DFT results

PtSeTe in P3m1, (11-20) surface, 5.9 Å film by DFT-PBEsol -> work function 5.26 eV
AlB3N2P2 in Cm, neutral P vacancy (3-fold site), 32-atom cell by PBE+D3(BJ) -> calculated widest gap near the Fermi level 0.747 eV, calculated gap between filled and empty levels 0.000 eV
Bi2 Li3 Na3 in #187, Sb-on-Bi substitution (next to 2 Li and 9 Na), substituted fraction x = 1/6 by revPBE+D3(BJ) (remark: doubtful: it includes the strain energy of another functional's geometry) -> substitution energy -0.36 eV
C1 Ni1 O3 in #167 by DFT-HSE06 -> calculated widest gap near the Fermi level 5.166 eV, calculated gap between filled and empty levels 5.166 eV, largest spin moment on one atom 1.751 μB; vs lab value: ordered moment = 1.9 μB (for Ni, at 4.5 K, by neutron diffraction, on a powder)